Simulation summary

LiOsGa2 (Fm-3m); a learned potential, on a structure that the potential relaxed and DFT didn't; mean atomic volume of the structure optimised with a machine-learned potential and not with DFT 13.75 A^3/atom; formation energy from a machine-learning potential on its own relaxed structure without DFT relaxation -0.187 eV atom⁻¹; MLIP energy above competing phases (MLIP-relaxed structure, no DFT relaxation) 91 meV per atom
Ni3YZn2 (#191), spin-paired calculation; r²SCAN; shear modulus of elasticity 68 GPa; tensile modulus 175 GPa
FGdO (#12); r²SCAN; enthalpy of formation -3.92 eV atom⁻¹ [measured: FGdO (R-3m): formation enthalpy -1201 kJ/mol (powder, 298 K, oxide melt drop solution calorimetry)]
CoFe4MnO8 (#216); r2SCAN+U; net magnetization 0.86 μ_B/atom [measured: Co0.5Mn0.5Fe2O4 (Fd-3m): saturation moment per atom 0.53 μB (nanostructure, 4.2 K, VSM to 12 T)]